DFT results

HSE06 hybrid DFT run on w-aluminium nitride finished: κph at 300 K along the most thermally conductive direction, from the BTE at the HSE06 level = 351.14 W m-1 K-1
HSE06 hybrid DFT run on triclinic LaCuW2O8 in #2 finished: calculated minimum direct energy gap = 2.98 eV, calculated band gap including spin-orbit coupling = 2.88 eV, mass per unit volume = 7.05 g/cm³, energy relative to competing phases = 10 meV per atom
r²SCAN+rVV10 with independent particles and HSE06's gap, at long wavelengths run on orthorhombic Sb3AsS6 in #26 finished: independent-particle birefringence Δn in the long-wavelength limit = 0.667, zero-frequency IPA refractive index n(0) = 3.41
Boltzmann equation in r²SCAN+U run on inverse trirutile Cr2WO6 in #136, temperature: 900 (remark: without scattering by spins) finished: κl,avg (900 K, phonon BTE, r2SCAN+U) = 7.47 W m-1 K-1, κ_lat along the lowest-conductivity axis (T = 900 K, BTE, r²SCAN+U) = 7.26 W m-1 K-1, lattice thermal conductivity anisotropy κ_max/κ_min at 900 K (r2SCAN+U, BTE) = 1.09
r2SCAN meta-GGA run on monoclinic Y3Cu2Ge4 in #12 finished: average volume per atom = 19.7 A^3/atom
r²SCAN+rVV10 run on hexagonal CaRh6Sn4 in #187 finished: incompressibility = 157 GPa
r2SCAN meta-GGA run on Ba2EuCu3O7 in Pmmm finished: mass per unit volume = 6.95 g/cm³, energy relative to competing phases = 1 meV per atom, cohesive energy (E_coh) = 4.84 eV atom⁻¹, Fermi-level density of states = 0.23 per eV per atom
r2SCAN meta-GGA run on cubic Mg3TiNi2 in #227 finished: mass per unit volume = 4.09 g/cm³, energy relative to competing phases = -27 meV per atom, cohesive energy (E_coh) = 3.44 eV atom⁻¹, Fermi-level density of states = 0.43 per eV per atom
r²SCAN+rVV10, from the Fermi surface run on MgBi2 in Fd-3m finished: direction-averaged plasma frequency = 6.38 eV
DD-r²SCANH with spin-orbit coupling run on thoreaulite (SnTa2O6) finished: calculated bandgap energy = 3.42 eV
r²SCANh, of the electrons alone, at long wavelengths run on BeGa2Te4 in I-4 finished: birefringence δ = 0.001, refractive index = 2.884
r²SCAN+rVV10 run on (102) tetragonal Ag2ZnGeS4 surface in #121 finished: surface energy σ = 0.59 J m⁻²
optB86b-vdW run on monoclinic SbTe5 in #10 finished: mass per unit volume = 6.60 g/cm³, energy relative to competing phases = 42 meV per atom, Fermi-level density of states = 0.50 per eV per atom
DFT-LDA run on (010) orthorhombic LiMgVO4 surface in #63 finished: E_vac − E_VBM = 8.01 eV
r²SCAN+rVV10 run on rhombohedral Bi2Ge3Te6 in #160 finished: rigidity modulus = 21 GPa, Young's modulus = 52 GPa
r2SCAN meta-GGA run on NaLa2IrO6 in P21/c finished: magnetic moment = 0.00 Bohr magnetons per atom
r2SCAN meta-GGA run on Ruddlesden-Popper Sr3Mo2O7 in #139 finished: formation enthalpy = -2.70 eV atom⁻¹
r2SCAN meta-GGA run on rhombohedral strontium orthoborate (Sr3(BO3)2) in #167 finished: largest eigenvalue of κ_lat (r2SCAN, phonon BTE, T = 300 K) = 1.41 W m-1 K-1
Boltzmann equation in r²SCAN+rVV10 run on monoclinic Zn2Si2SbAs3 in #5 finished: fractional contribution of intermode tunnelling to κph at T = 300 K from the phonon Boltzmann equation in r2SCAN = 0.42 %, r2SCAN Boltzmann-transport lattice thermal conductivity anisotropy (highest/lowest direction) at 300 K = 1.11, minimum over directions of the lattice thermal conductivity κl at 300 K from r2SCAN Boltzmann transport = 16.42 W m-1 K-1, average phonon broadening relative to mode frequency at 300 K from the BTE with the r2SCAN functional = 0.53 %, average κL at 300 K (BTE, r2SCAN) = 17.11 W m-1 K-1
r²SCAN+rVV10 run on HfTa2Te6 in C2/m finished: magnetic moment = 0.00 Bohr magnetons per atom
r²SCANh run on Pb2Ti3O8 in P21/m, no spin finished: average volume per atom = 14.1 A^3/atom
r2SCAN meta-GGA run on MoAlB MAB phase finished: magnetic moment = 0.00 Bohr magnetons per atom
r²SCAN+U, with HSE06's ε∞ run on monoclinic Li5Ni5Sn2O12 in #5 finished: static εr = 13.9
Boltzmann equation in r²SCAN run on Gd2Sn2O7 in Fd-3m (remark: without scattering by spins) finished: r2SCAN Boltzmann-transport lattice thermal conductivity anisotropy (highest/lowest direction) at 300 K = 1.00, minimum over directions of the lattice thermal conductivity κl at 300 K from r2SCAN Boltzmann transport = 4.06 W m-1 K-1, average lattice thermal conductivity at 300 K (r2SCAN) = 4.06 W m-1 K-1
r²SCAN, intrinsic part, bands filled at 300 K run on tetragonal Nb3Te2 in #139 finished: SHC for spin along the spin-current direction (r2SCAN) = 188 ħ/e S/cm, spin Hall conductivity (r2SCAN) = 5 ħ/e S/cm
r2SCAN meta-GGA run on (150) orthorhombic Ta3SiC surface in #63 finished: work function Φ = 4.14 eV
r²SCANh run on monoclinic bismuth orthoborate (BiBO3) in #14 finished: static εr = 16.2
an optimally tuned hybrid (PBE-based, with a spin-orbit correction) run on Ge(OH)Cl in C2/m finished: calculated direct–fundamental bandgap difference (optimally tuned hybrid functional) = 0.02 eV
r²SCANh run on mullite-type Bi2Ga4O9 finished: calculated minimum direct energy gap = 4.23 eV, calculated band gap including spin-orbit coupling = 4.03 eV, mass per unit volume = 7.20 g/cm³, energy relative to competing phases = -24 meV per atom [measured: band gap 2.75 eV (powder)]
Boltzmann equation in r²SCAN, with In's mass set to 27 run on hexagonal yttrium indate in #185, temperature: 300, mass of: In, mass: 27.0 finished: average lattice thermal conductivity at 300 K (BTE, r2SCAN) with the atomic mass of one element changed = 11.57 W m-1 K-1, lattice thermal conductivity along the most conductive direction at 300 K (BTE, r2SCAN, atomic mass of one element changed) = 11.89 W m-1 K-1, minimum over directions of the lattice thermal conductivity κl at 300 K from r2SCAN Boltzmann transport with mass substitution on one element = 11.41 W m-1 K-1, r2SCAN-BTE phonon thermal conductivity anisotropy factor (highest/lowest direction) at 300 K after changing the atomic mass of one element = 1.04, isotopically pure average lattice thermal conductivity at 300 K (r2SCAN, BTE, one element's mass changed) = 11.62 W m-1 K-1, mean relative phonon linewidth at 300 K (BTE, r2SCAN, one element's mass changed) = 1.58 %
Meep, on r²SCAN run on cubic ScHf3N4 in #221 finished: extinction ratio of the wire grid at 248 nm = 16.3 dB, 248 nm transmittance as a wire-grid polarizer = 58 %
linear response in r²SCAN run on tetragonal BaNb5O8 in #83 finished: λ = 0.38